- sulvanite-type copper tantalum selenide, +1.6% strain applied along the [111] axis: PBE0 calculated energy band gap 3.2 eV; vs experiment: unstrained Cu3TaSe4 (P-43m): band gap = 2.43 eV (powder, optical absorption)
- TaTi2Al6 (#21): AM05 density of states within about 0.2 eV of the Fermi energy 1.082 states/eV per atom
- GaB7N4P4 (#25): PET-MAD-S 1.6+D3(BJ) (machine-learned potential) formation energy per atom -0.4 eV atom⁻¹
- HfSiN2O (Cm): DFT-PBE formation energy per atom -1.7 eV atom⁻¹
- PdNi3Ge4 (#6), +2% strain applied along the [010] axis: optB88-vdW density of states within about 0.2 eV of the Fermi energy 0.342 states/eV per atom
- Pb2MoWO8 (#82), -3% [110] uniaxial strain, lateral dimensions fixed: HSE06@PBE calculated Eg^dir 3.957 eV
- CoPtSi2 (Pmm2): DFT-r2SCAN (remark: doubtful: it includes the strain energy of another functional's geometry) formation energy per atom -0.4 eV atom⁻¹
- CsCl-type titanium aluminide: DFT-PBE (remark: doubtful: it includes the strain energy of another functional's geometry) ΔE (vs. P3m1 phase) -163.7 meV atom⁻¹
- Y6ScGaN8 (#12): DFT-PBE unit-cell edge length a 22.10 Å, unit-cell parameter b 3.381 Å, lattice parameter c 5.931 Å, mass density 5.730 g cm⁻³, mean nearest-neighbour (NN) spacing 2.359 Å, lattice angle β of the conventional cell 96.05 deg
- ilmenite-type sodium niobate (#148): optB86b-vdW calculated Eg^dir 4.075 eV; vs experiment: NaNbO3 (Pbcm): smallest direct gap = 4.45 eV (295 K, spectroscopic ellipsometry)
- CoMn3Te4 (#164): DFT-PBE (remark: not the ground state) density of states within about 0.2 eV of the Fermi energy 0.783 states/eV per atom, spin polarization ratio near the Fermi energy -23.73 %, maximum local spin moment 3.618 Bohr magnetons
- cubic magnesium stannide, shear strain of +3% between the [001] and [110] directions: PET-OMAD-S (machine-learned potential) total energy per atom referenced to zero strain 1.794 meV atom⁻¹, tangential stress 0.746 GPa